1. ordered W$_{0.5}$Mo$_{0.5}$O$_3$ (Amm2), +1.12% shear, axes [010] and [001]: vdW-DF-C09 (remark: doubtful) average electron effective mass 0.38 mₑ
2. indium(III) nitride, +0.75% strain applied along the [1-100] axis: r²SCAN volume per atom 15.7 Å³ per atom; vs expt.: unstrained InN (P63mc): volume = 15.39 Å³/atom (diffraction)
3. Y$_2$NiAlO$_6$ (R-3), under biaxial strain of -2% in the (0001) plane: PBEsol magnetization M 0.10 μ_B/atom
4. CoNi$_2$Pd (P3m1), fixed CoNi$_2$Cu cell: PBEsol mean nearest-neighbor separation 2.398 angstrom, Pd-site bond length averaged over the 12 nearest neighbours 2.515 angstrom
5. ZrTa$_2$C$_3$ (P-3m1): PET-OMAD-S (machine-learned potential) volume per atom 11.4 Å³ per atom
6. MnOBr, 2D form: r²SCAN magnetization M 1.33 μ_B/atom
7. ordered Sc$_{0.25}$Al$_{0.75}$N (Pm-3m), P = 8 GPa: PW91 volume per atom 9.1 Å³ per atom
8. tetragonal potassium hexabromostannate: PBE relative total energy (Fm-3m phase taken as zero) -9.88 meV per atom
9. Li8GeO6 (P63cm), +1% uniaxial strain along [1-100]: HSE06@PBE calculated lowest direct bandgap 5.394 eV
10. L12-ordered CoPd$_3$: MACE-MPA-0 (machine-learned potential) polycrystalline longitudinal elastic wave velocity v$_l$ 4.829 km/s, transverse elastic wave velocity in the polycrystal 2.548 km/s, Debye temperature (elastic) 347.1 K
11. Mg$_2$CdZn$_3$O$_6$ (Cm): PBEsol calculated E$_g$ 0.87 eV
12. BaPbZr$_2$O$_6$ (Pmm2), uniaxially strained by +1% along [010], zero transverse strain: HSE06@PBE calculated lowest direct bandgap 4.936 eV